Computed values

* ThCoI₅F (P1): r2SCAN+U energy of formation -1.4 eV per atom
* Al₂Si₃O₈F₂ (P1): r2SCAN meta-GGA volume 12 Å³ per atom
* ZrMgCl₆ (P3̄1m): DFT (PBE) net moment 0.0 μB per atom
* Mn₄NBr₅ (P1̄): r2SCAN+U+rVV10 largest atomic moment 4.23 μB, magnetisation 0.00 T, lead of parallel spins over the best other order -127 meV per magnetic atom
* cadmium gallate spinel: r2SCAN meta-GGA volume 11 Å³ per atom
* PtGd (Pnma): DFT (PBE) volume 23 Å³ per atom [expt.: volume 22.25 Å³/atom (diffraction)]
* USbAs (I4/mmm): r2SCAN+rVV10 density 9.75 g/cm³, cohesive energy 4.68 eV/atom, states at Fermi level 0.189 per eV per atom [expt.: USbAs (Cu2Sb type, P4/nmm): density 9.9 g/cm³ (X-ray density, X-ray diffraction)]
* PdCs₂ (P6₃/mmc): r2SCAN+rVV10 volume 39 Å³ per atom
* CrFe₃O₆ (C2): r2SCAN+U largest atomic moment 3.92 μB, magnetisation 0.32 T, lead of parallel spins over the best other order -206 meV per magnetic atom
* spinel Sc₂ZnSe₄: HSE06 with spin-orbit coupling excess of the least direct gap over the band gap by HSE06 with spin-orbit coupling 0.00 eV, narrowing of HSE06's band gap by spin-orbit coupling 0.16 eV
* ZrHfN₂ (R3̄m): r2SCAN meta-GGA density 10.44 g/cm³, cohesive energy 7.33 eV/atom, states at Fermi level 0.309 per eV per atom
* PdI₂Br (Fddd): HSE06 hybrid DFT calculated band gap 0.5 eV
* TiCd (P4/mmm): r2SCAN meta-GGA net moment 0.6 μB per atom
* wolframite-type manganese molybdate: r2SCAN+rVV10 largest atomic moment 3.93 μB
* LiSrSb (Pnma): r2SCAN meta-GGA bulk modulus 36 GPa
* MnSO₃·H₂O (Ama2): r2SCAN+U density 2.76 g/cm³
* double perovskite IrLa₂LiO₆: r2SCAN meta-GGA largest atomic moment 0.80 μB, magnetisation 0.00 T, lead of parallel spins over the best other order -2 meV per magnetic atom
* Ru₄GdGe₄Sb₂ (I4̄2m): r2SCAN meta-GGA energy of formation -0.4 eV per atom
* Be₂Cu₅Y₃Si₅ (Imm2): DFT (PBE) bulk modulus 113 GPa
* Mn2O3 (Im-3): r2SCAN meta-GGA density 5.31 g/cm³, cohesive energy 5.01 eV/atom, states at Fermi level 0.128 per eV per atom [expt.: Mn2O3 (bixbyite, Ia-3): density 5.02 g/cm³; Mn2O3 (phase not stated): cohesive energy 4.76 eV per atom]
* NiMnSrP₂ (P4/nmm): r2SCAN meta-GGA net moment 0.0 μB per atom
* Lu12Ni5Ga2 (Imm2): r2SCAN meta-GGA volume 22 Å³ per atom
* Na2MgMnSe4 (C2/m): r2SCAN meta-GGA density 4.24 g/cm³, cohesive energy 3.24 eV/atom, states at Fermi level 0.223 per eV per atom
* KTi2VO6 (Cmcm): r2SCAN+rVV10 largest atomic moment 1.42 μB, magnetisation 0.00 T, lead of parallel spins over the best other order -1 meV per magnetic atom